Computed values

crystal; symmetry; system; experimental value; method; remark; result
ZrTiNbN3; Imm2; -; -; DFT-PBEsol; -; density of states N(E) averaged over approximately E_F ± 0.2 eV 0.393 states/eV per atom
InBi; -; (100) thin film, thickness ≈ 12 Å, P substituted for the outermost Bi; -; DFT-PBEsol; doubtful; density of states N(E) averaged over approximately E_F ± 0.2 eV 0.251 states/eV per atom
FeCo2Ni; P4/mmm; (110) surface, 6.9 Å film; -; WC; -; "density of states N(E) averaged over approximately E_F ± 0.2 eV 1.198 states/eV per atom; spin polarisation of the electronic states near the Fermi level -67.81 %; highest spin magnetic moment among all atomic sites 2.897 Bohr magnetons"
Pd; -; (311) thin film, thickness ≈ 10 Å, Co substituted for the outermost Pd; -; DFT (LDA); -; "density of states N(E) averaged over approximately E_F ± 0.2 eV 1.619 states/eV per atom; spin polarisation of the electronic states near the Fermi level -57.18 %; highest spin magnetic moment among all atomic sites 2.071 Bohr magnetons"
(100)-oriented ZrTiSi2 surface; Pmn21; t_film = 5.6 Å; -; AM05; -; density of states N(E) averaged over approximately E_F ± 0.2 eV 0.535 states/eV per atom
L12 Ni3Pt; Pm-3m; (111) surface, 8.4 Å film; -; DFT-PBE; -; "density of states N(E) averaged over approximately E_F ± 0.2 eV 1.701 states/eV per atom; spin polarisation of the electronic states near the Fermi level -75.03 %; highest spin magnetic moment among all atomic sites 0.763 Bohr magnetons"
WMo3; R-3m; -; -; DFT (LDA); -; "density of states N(E) averaged over approximately E_F ± 0.2 eV 0.583 states/eV per atom; mean Fermi speed 7.622 10⁵ m/s"
(110)-oriented W4Mo surface; C2/m; t_film = 8.5 Å; -; DFT-PBE; -; density of states N(E) averaged over approximately E_F ± 0.2 eV 0.783 states/eV per atom
LiBC5; -; (010) thin film, approximately 12 Å in thickness, {10-10}-oriented in the parent hexagonal frame, germanium in place of the outermost carbon; -; DFT (LDA); -; density of states N(E) averaged over approximately E_F ± 0.2 eV 0.062 states/eV per atom
(001)-oriented Co3Al4 surface; C2/m; t_film = 13.5 Å; -; PW91; -; density of states N(E) averaged over approximately E_F ± 0.2 eV 0.970 states/eV per atom
PdTe2; -; (10-10) thin film, thickness ≈ 11 Å, Se substituted for the outermost Te; -; DFT-PBEsol; -; density of states N(E) averaged over approximately E_F ± 0.2 eV 0.524 states/eV per atom
(11-20)-oriented Au3AgIn surface; P3m1; t_film = 6.9 Å; -; DFT (r2SCAN); -; density of states N(E) averaged over approximately E_F ± 0.2 eV 0.381 states/eV per atom
MgAl4; P-1; -; -; DFT-PBEsol; -; density of states N(E) averaged over approximately E_F ± 0.2 eV 0.380 states/eV per atom
(100)-oriented CoAuSi2 surface; Pmn21; t_film = 7.0 Å; -; DFT (LDA); -; density of states N(E) averaged over approximately E_F ± 0.2 eV 0.449 states/eV per atom
Zr2SiGe; P21/m; -; -; rev-vdW-DF2; -; density of states N(E) averaged over approximately E_F ± 0.2 eV 0.261 states/eV per atom
PtGe2; Pnnm; -; -; AM05; -; density of states N(E) averaged over approximately E_F ± 0.2 eV 0.350 states/eV per atom
Cs2TiPCl; P-6m2; -; -; DFT-PBEsol; -; "density of states N(E) averaged over approximately E_F ± 0.2 eV 0.550 states/eV per atom; spin polarisation of the electronic states near the Fermi level 82.51 %; highest spin magnetic moment among all atomic sites 1.238 Bohr magnetons"
(110)-oriented L10 NiCu surface; P4/mmm; t_film = 7.0 Å; -; DFT-PBEsol; doubtful; density of states N(E) averaged over approximately E_F ± 0.2 eV 1.384 states/eV per atom
LiRuGa2; -; (110) thin film, thickness ≈ 11 Å, Ge substituted for the outermost Ga; -; DFT (LDA); -; density of states N(E) averaged over approximately E_F ± 0.2 eV 0.557 states/eV per atom
Zr2CSi; Pmc21; -; -; DFT (r2SCAN); -; density of states N(E) averaged over approximately E_F ± 0.2 eV 0.232 states/eV per atom
TiSnSe4; P2/m; two-dimensional (2D) nanosheet, 2-layer; -; r2SCAN+rVV10; -; density of states N(E) averaged over approximately E_F ± 0.2 eV 0.193 states/eV per atom
TiCu; Pnma; -; -; DFT (r2SCAN); -; density of states N(E) averaged over approximately E_F ± 0.2 eV 1.204 states/eV per atom
(10-10)-oriented TaV2Nb3N6 surface; P-62m; t_film = 4.3 Å; -; DFT-PBE; -; density of states N(E) averaged over approximately E_F ± 0.2 eV 0.850 states/eV per atom
alpha-Co; -; -; ordered moment = 1.71 μB (powder, for Co); DFT-PBE; -; "density of states N(E) averaged over approximately E_F ± 0.2 eV 0.884 states/eV per atom; mean Fermi speed 3.350 10⁵ m/s; spin polarisation of the electronic states near the Fermi level -64.74 %; highest spin magnetic moment among all atomic sites 1.661 Bohr magnetons"